Simulation summary

Crystal & Space group & expt. & Functional & Result \\
\hline
MnTiTe4 & #10 & - & r²SCAN+rVV10 & volume 27.7 Å³/atom \\
double perovskite Ca2MnReO6 & - & - & r²SCAN+U & states at the Fermi level 0.065 per eV per atom \\
Cs2CmBr6 & #164 & - & HSE06 & computed band gap 0.00 eV \\
HfSb2 & #129 & - & r²SCAN & states at the Fermi level per eV per atom of its element (Hf 5d) 0.42; states at the Fermi level per eV per atom of its element (Sb 5s) 0.034; states at the Fermi level per eV per atom of its element (Sb 5p) 0.28 \\
beta-Si3N4 & P63/m & Si3N4 (c (cubic), Fd-3m): band gap = 4.8 eV; Si3N4 (cubic spinel, Fd-3m): band gap = 4.8 eV (powder, soft X-ray absorption and emission spectroscopy) & HSE06 & computed least direct gap 6.00 eV; computed band gap with spin-orbit coupling 5.77 eV \\
Ca2ZnBi2 & Cmc21 & - & r²SCAN+rVV10 & field gradient Vzz (Zn) 1.82 ×10²¹ V/m²; field gradient's asymmetry (Zn) 0.56; quadrupole coupling size (Zn) 5.36 MHz; highest NQR line (Zn) 1.53 MHz \\
SrLa2MgRu & P4/mmm & - & r²SCAN & resistivity times mean free path along worst axis 30.7 ×10⁻¹⁶ Ω m² \\
LaYMn4Ge4 & P4/mmm & - & r²SCAN & nearest neighbours (Ge–Ge) 2.50 Å; nearest neighbours (Mn–Ge) 2.51 Å; nearest neighbours (Y–Ge) 3.19 Å; nearest neighbours (La–Ge) 3.23 Å \\